At the PET-OMat-S (machine-learned potential) level, HfFe2 [Fd-3m] (on the lattice of HfMo2) (remark: without LO-TO splitting) shows a maximum zone-center phonon frequency (no LO-TO splitting) of 114 cm-1. According to MACE-MPA-0 (machine-learned potential), TaNb2W4Mo [R-3m] (remark: without LO-TO splitting) has a maximum zone-center phonon frequency (no LO-TO splitting) of 228 cm-1. At the rVV10 level, dry ice (carbon dioxide) (remark: without LO-TO splitting) shows a maximum zone-center phonon frequency (no LO-TO splitting) of 2298 cm-1. Experiment gives CO2 (alpha-CO2 (cubic), Pa-3) a highest zone-centre phonon of 2344 cm⁻¹ (film, 65 K, infrared transmission spectroscopy). At the PET-OMat-S (machine-learned potential) level, SrCa4Ag5 [P4/mmm] (remark: without LO-TO splitting) shows a maximum zone-center phonon frequency (no LO-TO splitting) of 169 cm-1. At the DFT (PBEsol) level, Pt2ZrTeSe5 [Cm] (remark: without LO-TO splitting) shows a maximum zone-center phonon frequency (no LO-TO splitting) of 266 cm-1. According to DFT (PBEsol), Ba3HfZr2As6 [C2/m] (remark: without LO-TO splitting) has a maximum zone-center phonon frequency (no LO-TO splitting) of 196 cm-1. At the SevenNet-l3i5 (machine-learned potential) level, Rh3Co4Ni [Pm] (remark: without LO-TO splitting) shows a maximum zone-center phonon frequency (no LO-TO splitting) of 318 cm-1. According to DFT (PBEsol), ordered Ga0.5Al0.5As [P-4m2] (sheared by +5.4% between the [100] and [001] axes) (remark: without LO-TO splitting) has a maximum zone-center phonon frequency (no LO-TO splitting) of 384 cm-1. According to DFT (PBEsol), CaPdO3 [P6_3mc] (remark: without LO-TO splitting) has a maximum zone-center phonon frequency (no LO-TO splitting) of 652 cm-1. At the DFT (PBEsol) level, Cs3Ag2I [P4/mmm] (remark: without LO-TO splitting) shows a maximum zone-center phonon frequency (no LO-TO splitting) of 72 cm-1. At the DFT-LDA level, MoReIrGe [F-43m] (remark: without LO-TO splitting) shows a maximum zone-center phonon frequency (no LO-TO splitting) of 217 cm-1. At the rVV10 level, C7H6N4Te [P-1] (remark: doubtful: the cell isn't fully relaxed; without LO-TO splitting) shows a maximum zone-center phonon frequency (no LO-TO splitting) of 3077 cm-1. At the PET-OMat-S (machine-learned potential) level, Sc5AsBi4 [Immm] (remark: without LO-TO splitting) shows a maximum zone-center phonon frequency (no LO-TO splitting) of 214 cm-1. According to PET-OMat-S (machine-learned potential), Pd3In [Fm-3m] (remark: without LO-TO splitting) has a maximum zone-center phonon frequency (no LO-TO splitting) of 172 cm-1. According to PET-MAD-S 1.6 (machine-learned potential), Hg4Se3Te [R3m] (remark: without LO-TO splitting) has a maximum zone-center phonon frequency (no LO-TO splitting) of 173 cm-1. According to PET-OMat-S+D3(BJ) (machine-learned potential), half-Heusler YNiBi (+2% (001) biaxial strain, out-of-plane dimension fixed) (remark: without LO-TO splitting) has a maximum zone-center phonon frequency (no LO-TO splitting) of 177 cm-1. According to DFT (PBEsol), Co2NiIn2 [R3m] (remark: without LO-TO splitting) has a maximum zone-center phonon frequency (no LO-TO splitting) of 225 cm-1. According to PET-OMat-S (machine-learned potential), OsCoSn4 [I422] (remark: without LO-TO splitting) has a maximum zone-center phonon frequency (no LO-TO splitting) of 197 cm-1. According to DFT (PBEsol), HfTiNbGa [P4mm] (remark: without LO-TO splitting) has a maximum zone-center phonon frequency (no LO-TO splitting) of 249 cm-1. According to PBEsol+D3(BJ), CIN [Pmmn] (at 1.5 GPa) (remark: without LO-TO splitting) has a maximum zone-center phonon frequency (no LO-TO splitting) of 2150 cm-1. Experiment gives CIN (R3m) at ambient pressure a highest zone-centre phonon of 2172 cm⁻¹ (78 K, Raman). At the MACE-MPA-0 (machine-learned potential) level, Ta2Ni2Al [P4/mbm] (remark: without LO-TO splitting) shows a maximum zone-center phonon frequency (no LO-TO splitting) of 282 cm-1. At the DFT (PBEsol) level, cubic hafnium oxide [Fm-3m] (remark: without LO-TO splitting) shows a maximum zone-center phonon frequency (no LO-TO splitting) of 580 cm-1. In experiments on HfO2 (P21/c), the highest zone-centre phonon is 773 cm⁻¹ (Raman scattering). According to PET-OMat-S (machine-learned potential), Sc3Zr3MnSb2 [P-62m] (remark: without LO-TO splitting) has a maximum zone-center phonon frequency (no LO-TO splitting) of 207 cm-1. According to DFT (PBEsol), LaAuZnSb2 [P3m1] (remark: without LO-TO splitting) has a maximum zone-center phonon frequency (no LO-TO splitting) of 180 cm-1.